First-principles data

formula, space group, system, theory, remark, result, observed
Li8NbO6, "R-3, #148", -, WC, doubtful, density of states within about 0.4 eV of the Fermi energy 0.309 states/eV per atom, -
GeTiO4, "F-43m, #216", "(001) in-plane biaxial strain of -4.5%, no out-of-plane cell relaxation", DFT (PBE), -, energy relative to the unstrained structure 66.23 meV atom⁻¹; mean in-plane stress (negative in compression) -10.85 GPa, -
W7CrN8, "P3m1, #156", -, DFT (PBEsol), -, density of states within about 0.4 eV of the Fermi energy 0.418 states/eV per atom, -
CuBiO2, P3m1, at 4 GPa, PBE0, -, computed band gap 2.75 eV, -
FePt, "Pm-3m, #221", -, DFT (PBE), not the ground state, density of states within about 0.2 eV of the Fermi energy 1.383 states/eV per atom; mean Fermi speed 3.174 10⁵ m/s; spin polarisation in the vicinity of the Fermi level -80.52 %; largest local magnetic moment (spin contribution) 3.044 Bohr magnetons, "FePt (CuAuI type, P4/mmm): ordered moment = 2.8 μB (for Fe, 300 K, ordered, moment parallel to c, neutron diffraction)"
LuVAg, "Fmm2, #42", -, DFT (PBEsol), -, computed band gap 0.00 eV, -
rock-salt LiI, -, -, rSCAN, -, V/N 27.5 Å³ per atom, volume = 27.00 Å³/atom (diffraction)
SnMgO2, "Pm, #6", at a pressure of 1.5 GPa, rev-vdW-DF2, -, density ρ 4.630 g/cc; mean nearest-neighbour (NN) spacing 2.050 Å; mean distance d_avg of the 3 nearest atoms from the Mg site 2.010 Å, -
Zr2Si3C3Sn2, "R3m, #160", -, DFT (PBEsol), doubtful: it includes the strain energy of another functional's geometry, E_f 0.24 eV/atom, -
Sr2TiNbO6, "P4/mmm, #123", -, SevenNet-l3i5 (machine-learned potential), -, bulk modulus B 163 GPa, -
ScSn3As4, Pm-3m, -, DFT-LDA, -, bulk modulus B 81 GPa, -
TiPTe3, -, two-dimensional (2D) nanosheet, DFT (PBEsol), doubtful, density of states at the Fermi level 0.404 states/eV per atom; spin polarisation in the vicinity of the Fermi level 37.04 %; largest local magnetic moment (spin contribution) 0.795 Bohr magnetons, -